Computed values

| crystal | symmetry | system | functional | result | lab value |
|---|---|---|---|---|---|
| Bi<sub>4</sub>P<sub>2</sub>Se<sub>3</sub> | #164 | - | HSE06+D3 | lowest optical phonon at the zone centre (negative if imaginary) 18.26 cm⁻¹ | - |
| ordered In<sub>0.5</sub>Ga<sub>0.5</sub>As<sub>0.25</sub>Sb<sub>0.75</sub> | #25 | - | DFT-r2SCAN | lattice constant a 4.392 Å; lattice constant b 4.408 Å; lattice constant c 12.52 Å; density 5.544 g/cm³; mean distance to the nearest neighbour 2.655 Å | - |
| Sb<sub>2</sub>Se<sub>2</sub>Te | #166 | under 1.5 GPa | PET-OMAD-S+D3(BJ) (machine-learned potential) | volume 25.6 Å³ per atom | Sb2Se2Te (R3m) at ambient pressure: volume = 28.79 Å³/atom (diffraction) |
| Rb<sub>2</sub>KInI<sub>4</sub> | #10 | - | DFT-HSE06 | formation energy -1.42 eV per atom | - |